Computed values

PbSe in I4/mmm / OFR2 / photon energy at which the absorption coefficient reaches 10 μm⁻¹ 1.529 eV / reflectance (589 nm) 48.72 % / 589 nm refractive index 5.189 / Im(ñ) at 589 nm 1.474 / 193 nm refractive index 1.245 / Im(ñ) at 193 nm 1.128 [experiment: PbSe (Fm-3m): refractive index 4.624 (at 1060 nm)]
TlHgF3 in Pm-3m / r²SCAN / photon energy at which the absorption coefficient reaches 10 μm⁻¹ 4.024 eV / reflectance (589 nm) 10.12 % / 589 nm refractive index 1.933 / Im(ñ) at 589 nm 0.000 / 193 nm refractive index 1.812 / Im(ñ) at 193 nm 0.494
C5H3IN2O2 in P1, at 4 GPa / DD-r2SCANH+SOC / photon energy at which the absorption coefficient reaches 10 μm⁻¹ 2.979 eV / reflectance (589 nm) 14.46 % / 589 nm refractive index 2.227 / Im(ñ) at 589 nm 0.000 / 193 nm refractive index 1.932 / Im(ñ) at 193 nm 0.837
Pb5Sn2S7 in C2/m, at 2 GPa / HSE06 / photon energy at which the absorption coefficient reaches 10 μm⁻¹ 1.539 eV / reflectance (589 nm) 44.40 % / 589 nm refractive index 4.586 / Im(ñ) at 589 nm 1.339 / 193 nm refractive index 0.920 / Im(ñ) at 193 nm 1.918
RbAs4N3O6 in P6/mmm / DD-r2SCANH / photon energy at which the absorption coefficient reaches 10 μm⁻¹ 6.120 eV / reflectance (589 nm) 8.513 % / 589 nm refractive index 1.824 / Im(ñ) at 589 nm 0.000 / 193 nm refractive index 2.398 / Im(ñ) at 193 nm 0.658
CrSi2 in Fddd, +2.25% shear strain between [010] and [100] / mBJ / photon energy at which the absorption coefficient reaches 10 μm⁻¹ 0.915 eV / reflectance (589 nm) 50.10 % / 589 nm refractive index 4.346 / Im(ñ) at 589 nm 2.502 / 193 nm refractive index 2.362 / Im(ñ) at 193 nm 3.930 [experiment: CrSi2 (P6222): refractive index 5.3 (film, optical constants measured by Bost and Mahan)]
TiSn3S6Se2 in R-3m / r²SCAN / photon energy at which the absorption coefficient reaches 10 μm⁻¹ 1.391 eV / reflectance (589 nm) 29.12 % / 589 nm refractive index 3.113 / Im(ñ) at 589 nm 0.807 / 193 nm refractive index 2.108 / Im(ñ) at 193 nm 2.127
BaAgPO4 in I-4 / MGGAC / photon energy at which the absorption coefficient reaches 10 μm⁻¹ 6.193 eV / reflectance (589 nm) 5.823 % / 589 nm refractive index 1.636 / Im(ñ) at 589 nm 0.000 / 193 nm refractive index 2.080 / Im(ñ) at 193 nm 0.267
Cs2TiF2I4 in C2/m / HSE06 / photon energy at which the absorption coefficient reaches 10 μm⁻¹ 2.345 eV / reflectance (589 nm) 14.53 % / 589 nm refractive index 2.232 / Im(ñ) at 589 nm 0.027 / 193 nm refractive index 1.921 / Im(ñ) at 193 nm 0.475
Ca2ZnO2I2 in C2/m / HSE06 / photon energy at which the absorption coefficient reaches 10 μm⁻¹ 5.062 eV / reflectance (589 nm) 12.24 % / 589 nm refractive index 2.076 / Im(ñ) at 589 nm 0.000 / 193 nm refractive index 2.727 / Im(ñ) at 193 nm 1.289
CdNb2O6 in C2/m, -3.6% biaxial strain in the (001) plane / DSH / photon energy at which the absorption coefficient reaches 10 μm⁻¹ 6.622 eV / reflectance (589 nm) 11.38 % / 589 nm refractive index 2.018 / Im(ñ) at 589 nm 0.000 / 193 nm refractive index 2.742 / Im(ñ) at 193 nm 0.035
SiC in P3m1, -1% uniaxial strain along [1-100] / mBJ / photon energy at which the absorption coefficient reaches 10 μm⁻¹ 5.570 eV / reflectance (589 nm) 18.61 % / 589 nm refractive index 2.517 / Im(ñ) at 589 nm 0.000 / 193 nm refractive index 3.783 / Im(ñ) at 193 nm 0.713 [experiment: unstrained SiC (hexagonal (moissanite), P63mc): refractive index 2.65 (single crystal)]
wurtzite-derived Mg2PN3, -0.75% uniaxial strain along [001] / PBEsol / photon energy at which the absorption coefficient reaches 10 μm⁻¹ 4.931 eV / reflectance (589 nm) 13.61 % / 589 nm refractive index 2.169 / Im(ñ) at 589 nm 0.000 / 193 nm refractive index 2.602 / Im(ñ) at 193 nm 0.931
LuInC3N6 in R3 / HSE06 / photon energy at which the absorption coefficient reaches 10 μm⁻¹ 4.659 eV / reflectance (589 nm) 10.21 % / 589 nm refractive index 1.939 / Im(ñ) at 589 nm 0.000 / 193 nm refractive index 1.939 / Im(ñ) at 193 nm 1.061
MoSe2 in P-6m2, at 0.5 GPa / revTPSS / photon energy at which the absorption coefficient reaches 10 μm⁻¹ 1.779 eV / reflectance (589 nm) 42.97 % / 589 nm refractive index 4.681 / Im(ñ) at 589 nm 0.747 / 193 nm refractive index 1.312 / Im(ñ) at 193 nm 2.371 [experiment: MoSe2 (2H, P63/mmc) at ambient pressure: refractive index 4.8 (at 630 nm, Kramers-Kronig reflectivity)]
Ti3Si4C7 in R3m, at 3 GPa / HSE06 / photon energy at which the absorption coefficient reaches 10 μm⁻¹ 1.996 eV / reflectance (589 nm) 36.41 % / 589 nm refractive index 3.887 / Im(ñ) at 589 nm 0.754 / 193 nm refractive index 2.197 / Im(ñ) at 193 nm 1.607
anticotunnite Li2O / HSE06 / photon energy at which the absorption coefficient reaches 10 μm⁻¹ 7.843 eV / reflectance (589 nm) 5.928 % / 589 nm refractive index 1.644 / Im(ñ) at 589 nm 0.000 / 193 nm refractive index 1.873 / Im(ñ) at 193 nm 0.000 [experiment: Li2O (Fm-3m): refractive index 1.644 (at 589 nm, handbook value)]
Cu2BiInSe4 in I-42m / HSE06 / photon energy at which the absorption coefficient reaches 10 μm⁻¹ 2.100 eV / reflectance (589 nm) 33.34 % / 589 nm refractive index 3.666 / Im(ñ) at 589 nm 0.477 / 193 nm refractive index 2.064 / Im(ñ) at 193 nm 1.905
LuScCu2O2Se2 in P4mm, -1.5% uniaxial strain along [110] / RS-DDH / photon energy at which the absorption coefficient reaches 10 μm⁻¹ 2.702 eV / reflectance (589 nm) 26.57 % / 589 nm refractive index 3.127 / Im(ñ) at 589 nm 0.015 / 193 nm refractive index 2.894 / Im(ñ) at 193 nm 1.814
BeO in P4_2/mnm, +3% biaxial strain in the (100) plane, other dimensions held / mBEEF / photon energy at which the absorption coefficient reaches 10 μm⁻¹ 8.556 eV / reflectance (589 nm) 6.061 % / 589 nm refractive index 1.653 / Im(ñ) at 589 nm 0.000 / 193 nm refractive index 1.786 / Im(ñ) at 193 nm 0.000 [experiment: unstrained BeO (hexagonal, P63mc): refractive index 1.72 (at 589 nm)]
AlNbF8 in Amm2 / r2SCAN+D3(BJ) / photon energy at which the absorption coefficient reaches 10 μm⁻¹ 6.314 eV / reflectance (589 nm) 4.888 % / 589 nm refractive index 1.568 / Im(ñ) at 589 nm 0.000 / 193 nm refractive index 2.137 / Im(ñ) at 193 nm 0.219
AuGa2PSe2 in I-4m2 / TASK / photon energy at which the absorption coefficient reaches 10 μm⁻¹ 1.845 eV / reflectance (589 nm) 26.33 % / 589 nm refractive index 2.990 / Im(ñ) at 589 nm 0.559 / 193 nm refractive index 2.310 / Im(ñ) at 193 nm 1.706
ScSnIO6 in P312 / MS-B86bl / photon energy at which the absorption coefficient reaches 10 μm⁻¹ 1.993 eV / reflectance (589 nm) 26.70 % / 589 nm refractive index 2.981 / Im(ñ) at 589 nm 0.647 / 193 nm refractive index 2.033 / Im(ñ) at 193 nm 1.990
Zn5CdSnO8 in Immm / ωB97X / photon energy at which the absorption coefficient reaches 10 μm⁻¹ 8.602 eV / reflectance (589 nm) 7.131 % / 589 nm refractive index 1.729 / Im(ñ) at 589 nm 0.000 / 193 nm refractive index 1.869 / Im(ñ) at 193 nm 0.000
AgGaSeSO8 in C2/m, C2/m order with 100% unlike pairs / HSE06 / photon energy at which the absorption coefficient reaches 10 μm⁻¹ 6.321 eV / reflectance (589 nm) 7.125 % / 589 nm refractive index 1.728 / Im(ñ) at 589 nm 0.000 / 193 nm refractive index 1.990 / Im(ñ) at 193 nm 0.173
LiNbWO6 in P-421m / GW (G0W0 from r2SCAN) / photon energy at which the absorption coefficient reaches 10 μm⁻¹ 4.623 eV / reflectance (589 nm) 15.61 % / 589 nm refractive index 2.306 / Im(ñ) at 589 nm 0.000 / 193 nm refractive index 2.254 / Im(ñ) at 193 nm 1.568
BaSc4O7 in Pmn2_1, on the lattice of BaGa4O7 / HSE06 / photon energy at which the absorption coefficient reaches 10 μm⁻¹ 6.374 eV / reflectance (589 nm) 10.01 % / 589 nm refractive index 1.926 / Im(ñ) at 589 nm 0.000 / 193 nm refractive index 2.640 / Im(ñ) at 193 nm 0.178
HfZrSi2C4 in P3m1 / HSE06 / photon energy at which the absorption coefficient reaches 10 μm⁻¹ 1.561 eV / reflectance (589 nm) 36.06 % / 589 nm refractive index 3.367 / Im(ñ) at 589 nm 1.411 / 193 nm refractive index 2.771 / Im(ñ) at 193 nm 2.062
CsICl6 in R-3 / PBEsol / photon energy at which the absorption coefficient reaches 10 μm⁻¹ 2.509 eV / reflectance (589 nm) 22.63 % / 589 nm refractive index 2.815 / Im(ñ) at 589 nm 0.000 / 193 nm refractive index 1.353 / Im(ñ) at 193 nm 0.001
ScBiO4 in Cmmm, +0.5% biaxial strain in the (010) plane / GW (G0W0 from HSE06) / photon energy at which the absorption coefficient reaches 10 μm⁻¹ 3.581 eV / reflectance (589 nm) 14.28 % / 589 nm refractive index 2.215 / Im(ñ) at 589 nm 0.000 / 193 nm refractive index 2.124 / Im(ñ) at 193 nm 0.470
B1 CaO / r2SCAN+rVV10 / photon energy at which the absorption coefficient reaches 10 μm⁻¹ 4.737 eV / reflectance (589 nm) 10.01 % / 589 nm refractive index 1.925 / Im(ñ) at 589 nm 0.000 / 193 nm refractive index 2.237 / Im(ñ) at 193 nm 0.582 [experiment: refractive index 1.84 (lime, cubic, at 589 nm)]
AgBGeO4 in I-4 / vdW-DF2 / photon energy at which the absorption coefficient reaches 10 μm⁻¹ 3.295 eV / reflectance (589 nm) 12.55 % / 589 nm refractive index 2.096 / Im(ñ) at 589 nm 0.051 / 193 nm refractive index 1.892 / Im(ñ) at 193 nm 0.563